Computed values

| crystal | space group | system | theory | result | observed |
|---|---|---|---|---|---|
| triclinic Bi₂B₃O₁₀P | P1 | - | r2SCAN | computed minimum direct energy gap 4.95 eV | - |
| triclinic NbSe₂Cl₂ | P1̄ | - | HSE06 | computed minimum direct energy gap 1.93 eV | - |
| HfO2 | Pca21 | no spin | r2SCAN | computed minimum direct energy gap 5.16 eV | HfO2 (monoclinic, P21/c): smallest direct gap 5.61 eV (powder, 300 K, diffuse reflectance) |
| tetragonal ordered Mg₀.₅Zn₀.₅Po | I4̄2d | - | r2SCANh | computed minimum direct energy gap 1.38 eV; ρ 6.18 g/cm^3 | - |
| CaYAlO4 | I4mm | - | r2SCAN | computed minimum direct energy gap 4.66 eV | - |
| KCu3O4 | P4/mmm | - | r2SCAN | computed minimum direct energy gap 1.09 eV | - |
| Ba2ZnS3 | C2/m | - | HSE06 | computed minimum direct energy gap 3.11 eV | Ba2ZnS3 (Pnma): band gap 3.18 eV (powder, optical absorption spectrum) |
| trigonal SnSr₂Te₃ | P3̄m1 | - | HSE06 | computed minimum direct energy gap 1.86 eV | - |
| triclinic Mo₂RuSe₄ | P1̄ | spin polarization neglected | r2SCAN | computed minimum direct energy gap 0.59 eV | Mo2RuSe4 (Chevrel phase, R-3): band gap 1.3 eV |
| monoclinic MnBi₂O₃F₃ | P2₁ | - | r2SCAN+rVV10 | computed minimum direct energy gap 1.21 eV | - |
| monoclinic NbLa₂NaO₆ | P2₁/c | - | HSE06 | computed minimum direct energy gap 5.36 eV; ρ 5.87 g/cm^3; signed distance to the hull of all other phases (positive above) 3 meV atom⁻¹ | - |
| K2AgBSe4 | P-1 | - | HSE06 | computed minimum direct energy gap 2.54 eV | - |
| defect chalcopyrite Ga₂CdS₄ | - | - | HSEsol | computed minimum direct energy gap 3.30 eV; ρ 4.07 g/cm^3 | smallest direct gap 3.44 eV (direct, optical absorption), density 3.94 g/cm³ (tetragonal chalcopyrite type, directly measured) |
| KSrSb | Pnma | - | HSE06 | computed minimum direct energy gap 2.05 eV | - |
| tetragonal ZrSrO₃ | - | - | HSE06 | computed minimum direct energy gap 5.29 eV | - |
| monoclinic ZnMg₂S₃ | C2/m | - | HSE06 | computed minimum direct energy gap 2.73 eV | - |
| rhombohedral MnLa₃As₃O | R3m | - | HSE06 | computed minimum direct energy gap 0.82 eV | - |
| hexagonal InTlSe₂ | P6₃/mmc | - | HSE06 | computed minimum direct energy gap 1.25 eV | InTlSe2 (TlSe type, I4/mcm): smallest direct gap 1.36 eV (single crystal, forbidden direct transition, extrapolated to zero pressure, optical absorption) |
| orthorhombic GaYBa₂Te₅ | Cmc2₁ | - | HSE06 | computed minimum direct energy gap 1.15 eV | band gap 1.08 eV (powder, diffuse reflectance) |
| tetragonal MnKP | P4/nmm | - | r2SCAN+rVV10 | computed minimum direct energy gap 1.39 eV | - |
| monoclinic Y₂BrCl₂ | C2/m | - | HSE06 | computed minimum direct energy gap 1.28 eV | - |
| orthorhombic NiKCsAs₂ | Pmma | - | HSE06 | computed minimum direct energy gap 1.62 eV | - |
| Fe2GeO5 | P-1 | - | r2SCAN | computed minimum direct energy gap 1.30 eV | - |
| triclinic NbS₄ | P1̄ | spin polarization neglected | HSEsol | computed minimum direct energy gap 1.61 eV; ρ 2.94 g/cm^3 | NbS4 (amorphous): density 3.38 g/cm³ (mechanochemically prepared powder, gas pycnometry) |
| claudetite II (As₂O₃) | - | - | HSE06 | computed minimum direct energy gap 4.69 eV | band gap 4.0 eV (monoclinic) |
| triclinic V₂Nb₂O₇F₅ | P1 | - | PBE+U | computed minimum direct energy gap 1.85 eV | - |
| monoclinic Li₂CO₃ | C2 | - | HSE06 | computed minimum direct energy gap 6.71 eV | Li2CO3 (C2/c): optical gap 7.5 eV (roughly, between 7.1 and 7.6 eV by the onset's assumed shape, at 295 K, by reflection electron energy loss spectroscopy) |
| monoclinic Al₂Ge₂O₇ | C2/c | - | r2SCAN | computed minimum direct energy gap 4.44 eV | - |
| BeB2S4 | I-4 | - | HSE06 | computed minimum direct energy gap 3.30 eV | - |
| MgHfF6 | P312 | - | PBE0 | computed minimum direct energy gap 10.80 eV; ρ 4.86 g/cm^3; signed distance to the hull of all other phases (positive above) 40 meV atom⁻¹ | - |
| orthorhombic BiNa₃O₄ | Pmn2₁ | - | r2SCAN | computed minimum direct energy gap 2.01 eV | BiNa3O4 (monoclinic, P2/c): band gap 2.61 eV (powder) |
| cubic IrTeBr | F4̄3m | - | HSE06 | computed minimum direct energy gap 1.66 eV | - |